Computed values

Task: estimate the PBEsol+U result for Li3UO4 [I4/mmm].
Answer: largest spin moment on one atom 0.806 μB

Task: estimate the hybrid DFT (HSE06) result for Zn4CuMgO6 [No. 143].
Answer: largest spin moment on one atom 0.791 μB

Q: What does DFT (r2SCAN) give for Ga4ZnMnO8 [No. 216]?
A: The largest spin moment on one atom is 4.460 μB.

Q: What does DFT (LDA) give for CoAu7Si2 [I4/mmm] (on the lattice of CoPt7Si2)?
A: The largest spin moment on one atom is 1.528 μB.

Q: What does TASK give for FeCaTeO6 [No. 149] (parallel spin alignment)?
A: The largest spin moment on one atom is 3.546 μB.

Task: estimate the PBEsol+U result for Ni2SiO4 [Fd-3m].
Answer: largest spin moment on one atom 1.671 μB
Experimentally, Ni2SiO4 (Pnma) has an ordered moment of 2.03 μB (for Ni, 2 K, neutron powder diffraction).

Task: estimate the mTASK result for SnMn2ZnO6 [No. 146] (FM ordering).
Answer: largest spin moment on one atom 4.426 μB

Task: estimate the DFT (r2SCAN) result for FeB [Pnma] (spins up-up-down-down).
Answer: largest spin moment on one atom 2.006 μB
In experiments on FeB (Pnma), the ordered moment is 1.1 μB (for Fe, 4 K, magnetisation).

Task: estimate the DFT (r2SCAN) result for BiSbCrO5 [No. 2].
Answer: largest spin moment on one atom 2.850 μB

Q: What does DFT-PBEsol give for CrVO4-type PVO4 [Cmcm] (spins up-up-down-down)?
A: The largest spin moment on one atom is 1.830 μB and the energy relative to the parallel start is -7.851 meV per V atom.
When PVO4 (Cmcm) is measured, the ordered moment is 0.8 μB (for V, at 2 K, by neutron diffraction, on a powder).

Q: What does PBEsol+U give for HgMnF2 [No. 12]?
A: The largest spin moment on one atom is 4.694 μB.

Q: What does DFT-PBEsol give for MoCuF6 [No. 148] (remark: doubtful: the result may have an error that comes from the set-up or the analysis)?
A: The largest spin moment on one atom is 0.694 μB.

Q: What does DFT (LDA) give for Ni2FePt2Si2 [No. 12] (parallel spin alignment)?
A: The largest spin moment on one atom is 1.418 μB.

Q: What does r²SCAN+D3(BJ) give for PtVTiS6 [No. 8] (-3% (010) biaxial strain)?
A: The largest spin moment on one atom is 1.175 μB, the energy relative to the unstrained cell is 12.20 meV/atom and the mean in-plane stress, positive in tension is -3.593 GPa.

Q: What does HSE06+D3(BJ) give for UNI [No. 129]?
A: The largest spin moment on one atom is 1.586 μB.

Q: What does PBEsol+U give for HMnOCl [No. 36] (remark: doubtful: differences from other cells or methods may come from unequal k-meshes, smearings or other settings)?
A: The largest spin moment on one atom is 4.721 μB.

Q: What does OFR2 give for VMgO3 [No. 63] ((010) plane strained biaxially by -3%, remaining dimensions unchanged)?
A: The largest spin moment on one atom is 0.982 μB and the median energy of the optical transitions is 7.088 eV.

Task: estimate the r²SCAN+D3(BJ)-ATM result for C14H20CuF12N2O2 [P2/c].
Answer: largest spin moment on one atom 0.620 μB

Q: What does BEEF-vdW give for FeRuSr2O6 [No. 12] (-1% axial strain in the [100] direction) (remark: doubtful: the result may owe much to the strain of another method's geometry)?
A: The largest spin moment on one atom is 3.706 μB.

Task: estimate the hybrid DFT (HSE06) result for TaRuNi2O6 [No. 146].
Answer: largest spin moment on one atom 1.726 μB

Task: estimate the vdW-DF-cx result for BaLaFeSnO6 [Pc] (remark: not the ground state).
Answer: largest spin moment on one atom 3.990 μB

Q: What does DFT (r2SCAN) give for CrAgRb2I6 [No. 164] (FM ordering)?
A: The largest spin moment on one atom is 3.222 μB.

Task: estimate the hybrid DFT (HSE06) result for Al2TiLa3O9 [No. 164] (+3% (11-20) biaxial strain).
Answer: largest spin moment on one atom 0.819 μB

Task: estimate the DFT-PBEsol result for VNa3Se4 [No. 44] (at the lattice parameters of Ag3VSe4).
Answer: largest spin moment on one atom 0.181 μB

Task: estimate the HSE03 result for PbFe3Te2 [No. 194].
Answer: largest spin moment on one atom 3.272 μB

Q: What does optPBE-vdW give for MgMn2NbO6 [P1]?
A: The largest spin moment on one atom is 4.231 μB.

Q: What does hybrid DFT (HSE06) give for SnNiCu2O4 [No. 10] (AFM ↑↓↑↓)?
A: The largest spin moment on one atom is 1.700 μB and the energy relative to the parallel start is -3.007 meV per Ni atom.

Task: estimate the DFT-PBEsol result for Ga5PtU [No. 123] (remark: doubtful).
Answer: largest spin moment on one atom 0.668 μB
Experimentally, it has an ordered moment of 0.25 μB (for U).

Q: What does DFT (r2SCAN) give for CoPd2K2S4 [No. 69] (FM ordering)?
A: The largest spin moment on one atom is 1.066 μB.

Task: estimate the MS-B86bl result for Rh8Fe2TaZrMg4 [No. 139].
Answer: largest spin moment on one atom 3.400 μB

Q: What does N12 give for C16H24Br4CuN2 [No. 5]?
A: The largest spin moment on one atom is 0.378 μB.

Q: What does DFT (r2SCAN) give for cubic spinel Fe2CoO4 (pressure: 6 GPa)?
A: The largest spin moment on one atom is 4.127 μB.